Q: What does r2SCAN+U+rVV10 give for CuCrF8 (Cmcm, orthorhombic)?
A: The compression modulus is 19 GPa.

Task: estimate the r²SCAN result for Sc4C3 (I-43d, cubic).
Answer: compression modulus 118 GPa
In the lab, it shows a bulk modulus of 157 GPa.

Q: What does r2SCAN+rVV10 give for Pb5HfO8 (P2/m, monoclinic)?
A: The compression modulus is 45 GPa.

Task: estimate the r²SCAN result for MgBe10C4N2 (R-3m).
Answer: compression modulus 201 GPa

Q: What does r2SCAN+rVV10 give for SnS6 (P-1, triclinic)?
A: The compression modulus is 19 GPa.

Q: What does r2SCAN+rVV10 give for Tl2Sb2S (R-3m, rhombohedral)?
A: The compression modulus is 25 GPa.

Task: estimate the r²SCAN result for NaFeCr4S8 (F-43m, cubic).
Answer: compression modulus 79 GPa

Task: estimate the r²SCAN result for PtB (P63/mmc).
Answer: compression modulus 275 GPa

Q: What does r²SCAN give for Zr2O2Te (I4/mmm)?
A: The compression modulus is 152 GPa.

Task: estimate the r2SCAN+rVV10 result for Ga3Te4I (C2, monoclinic).
Answer: compression modulus 25 GPa

Q: What does r²SCAN give for Ti5B8N (R-3m, rhombohedral)?
A: The compression modulus is 264 GPa.

Q: What does r²SCAN give for LiSc2O3 (Cmcm, orthorhombic)?
A: The compression modulus is 168 GPa.

Task: estimate the r2SCAN+U result for MnGeO4 (I41md).
Answer: compression modulus 250 GPa

Task: estimate the r²SCAN result for Fe3CuAl4 (I4/mmm, tetragonal).
Answer: compression modulus 124 GPa

Task: estimate the r²SCAN result for W2MoN6 (Cmcm, orthorhombic).
Answer: compression modulus 368 GPa

Task: estimate the r²SCAN result for pyrite-type ruthenium ditelluride.
Answer: compression modulus 120 GPa

Task: estimate the r²SCAN result for K2Nb5O9 (P4/mmm, tetragonal).
Answer: compression modulus 197 GPa

Q: What does r2SCAN+rVV10 give for In2TeS4 (I4/m)?
A: The compression modulus is 27 GPa.

Task: estimate the r²SCAN result for Mg4BeSi5F30 (P1, triclinic).
Answer: compression modulus 39 GPa

Q: What does r²SCAN give for Nd3Tb3CrBiTe (P-6)?
A: The compression modulus is 53 GPa.

Task: estimate the r²SCAN result for TaNb4Ni4P4 (I4/m).
Answer: compression modulus 231 GPa

Task: estimate the r²SCAN result for La2MnCd2P4 (P2_1/m, monoclinic).
Answer: compression modulus 68 GPa

Q: What does r²SCAN give for AGS (P2_1/c, monoclinic)?
A: The compression modulus is 34 GPa.
When AgGaS2 (chalcopyrite, I-42d) is measured, the bulk modulus is 67 GPa.

Q: What does r2SCAN+rVV10 give for cadmium(II) telluride (Pm-3n, cubic)?
A: The compression modulus is 33 GPa.
Experimentally, CdTe (F-43m) has a bulk modulus of 43.7 GPa.

Task: estimate the r²SCAN result for MgNb3Fe8 (P3m1).
Answer: compression modulus 142 GPa

Task: estimate the r2SCAN+U result for NFO (C2/m, monoclinic).
Answer: compression modulus 194 GPa
In experiments on NiFe2O4 (Fd-3m), the bulk modulus is 198.2 GPa.

Q: What does r²SCAN give for KBa2Nb2MoO9 (Cmcm)?
A: The compression modulus is 175 GPa.

Q: What does r²SCAN give for MoMn3Si2C2 (P3m1)?
A: The compression modulus is 197 GPa.

Q: What does r²SCAN give for NaAgF2 (P63/mmc)?
A: The compression modulus is 64 GPa.

Task: estimate the r²SCAN result for LiBe2BO4 (I-4, tetragonal).
Answer: compression modulus 209 GPa

Q: What does r²SCAN give for ZrNb2Fe5 (R3m, rhombohedral)?
A: The compression modulus is 155 GPa.

Task: estimate the r²SCAN result for Zr2Fe17 (P63/mmc).
Answer: compression modulus 155 GPa